Formula  Space group  Functional  G-modulus [GPa]  E [GPa]  measured
V3Ca2O8  No. 12  r2SCAN+U  58  151  -
hexagonal gallium(III) nitride  -  DFT (r2SCAN)  114  287  shear modulus = 121 GPa (hexagonal, Voigt average of measured single-crystal stiffnesses), Young's modulus = 287 GPa (wurtzite)
D022 hafnium trialuminide  No. 139  DFT (r2SCAN)  94  221  -
CdIn7Ga2ON9  Pmc21  DFT (r2SCAN)  59  156  -
MnPd2  Immm  DFT (r2SCAN)  52  140  -
Cu4GeO4  No. 119  r2SCAN+U  18  49  -
CCTO (CCTO)  -  r2SCAN+U  124  314  Young's modulus = 256 GPa (powder, instrumented indentation)
ZrTe  P-6m2  r2SCAN+rVV10  61  152  -